First-principles data

In the lab, unstrained Ga4GeO8 (C2/m) shows a volume of 10.84 Å³/atom (diffraction).
Task: estimate the DFT-PBEsol result for α-Ga<sub>4</sub>GeO<sub>8</sub> (-1% (010) biaxial strain).
Answer: volume 10.8 Å³/atom

Q: What does PET-OMAD-S (machine-learned potential) give for N2 Ta1 V1 (P-6m2)?
A: The bulk modulus is 311 GPa.